Simulation summary

As measured, CrB (Cmcm) has a = 2.969, b = 7.858, c = 2.932 Å (diffraction, on the paper's own axes). When orthorhombic CrB is calculated with LAK, the unit cell dimension a is 2.962 Å, the b-axis lattice constant is 7.899 Å and the length of lattice vector c is 2.946 Å. In the lab, AuSe (C2/m) shows a volume of 23.02 Å³/atom (diffraction). When AuSe (gold selenide) [#12] is calculated with MACE-MPA-0 (a learned potential that was trained on PBE), at its own relaxed structure and not DFT's, the volume is 26.0 A^3/atom. When antifluorite Be$_{2}$C is calculated with optB86b-vdW, the calculated bandgap energy is 1.24 eV. Measurements on ZnMn2O4 (I41/amd) find a volume of 10.80 Å³/atom (diffraction). When ZnMn$_{2}$O$_{4}$ (zinc manganese oxide) [#141] is calculated with revPBE, the volume is 11.4 A^3/atom.